Calculated properties

## 1T-TiSe₂ [P3̄m1, no. 164]
r²SCAN+rVV10 results
volume: 22.1 Å³ per atom
measured: volume 21.80 Å³/atom (diffraction)

## wurtzite AlN [P63mc]
rVV10 results
volume: 10.7 Å³ per atom
measured: volume 10.43 Å³/atom (diffraction)

## α-Co₂Si
r2SCAN meta-GGA results
volume: 10.4 Å³ per atom
measured: volume 10.89 Å³/atom (diffraction)

## theta-CuAl2 [I4/mcm]
r²SCAN+D4 results
volume: 14.2 Å³ per atom
measured: volume 14.96 Å³/atom (diffraction)

## Co2MnGe [Fm-3m]
vdW-DF2 results
volume: 12.7 Å³ per atom

## YbPO4 [I41/amd]
r²SCAN+D4 results
volume: 11.5 Å³ per atom
measured: volume 11.52 Å³/atom (diffraction)

## CdP4 [P21/c]
rVV10 results
volume: 21.4 Å³ per atom
measured: volume 20.67 Å³/atom (diffraction)

## perovskite MgKF₃ [Pm3̄m, no. 221]
BEEF-vdW results
volume: 13.8 Å³ per atom
measured: volume 12.70 Å³/atom (diffraction)

## Pt₂Tm [Fd3̄m, no. 227]
PET-OMat (a learned potential that was trained on PBE), at its own relaxed structure and not DFT's results
volume: 18.6 Å³ per atom
measured: volume 17.97 Å³/atom (diffraction)

## Fe2VSn [Fm-3m]
vdW-DF3-opt2 results
volume: 13.2 Å³ per atom
measured: volume 13.23 Å³/atom (diffraction)

## rock-salt TmAs [Fm3̄m, no. 225]
optB86b-vdW results
volume: 23.1 Å³ per atom
measured: volume 23.28 Å³/atom (diffraction)

## monoclinic KClO3 [P21/m]
optB88-vdW results
volume: 16.9 Å³ per atom
measured: volume 17.05 Å³/atom (diffraction)

## C15 Pt₂Er
vdW-DF-cx results
volume: 18.1 Å³ per atom
measured: volume 18.11 Å³/atom (diffraction)

## T′-Nd2CuO4 [I4/mmm]
HSE06+D3 results
volume: 13.2 Å³ per atom
measured: volume 13.45 Å³/atom (20 K, diffraction)

## KSi₂P₃ [C2/c, no. 15]
r2SCAN meta-GGA results
volume: 22.6 Å³ per atom
measured: volume 22.44 Å³/atom (296 K, diffraction)

## Ba3Bi2TeO9 [P-3c1]
revTPSS results
volume: 16.5 Å³ per atom
measured: volume 16.41 Å³/atom (diffraction)

## Be2(BO3)(OH) [Pbca]
DFT (PBE) results
volume: 8.5 Å³ per atom
measured: volume 8.27 Å³/atom (diffraction)

## α′-V₂NaO₅
HSE06+D3 results
volume: 11.6 Å³ per atom
measured: volume 12.25 Å³/atom (295 K, diffraction)

## BaFeF4 [Cmc21]
revPBE results
volume: 16.7 Å³ per atom
measured: volume 15.33 Å³/atom (diffraction)

## gray As
rVV10 results
volume: 23.8 Å³ per atom
measured: volume 21.33 Å³/atom (78 K, diffraction)

## hcp Y [P63/mmc]
r²SCAN+rVV10 results
volume: 33.3 Å³ per atom
measured: volume 33.79 Å³/atom (diffraction)

## alpha-AlLiSi₂O₆
DFT-LDA results
volume: 9.5 Å³ per atom
measured: volume 9.74 Å³/atom (diffraction)

## vaesite (NiS₂)
DFT (PBEsol) results
volume: 14.0 Å³ per atom
measured: volume 15.24 Å³/atom (135 K, diffraction)

## beta-Ga₂Se₃ [Cc, no. 9]
revPBE results
volume: 27.5 Å³ per atom
measured: volume 24.56 Å³/atom (diffraction)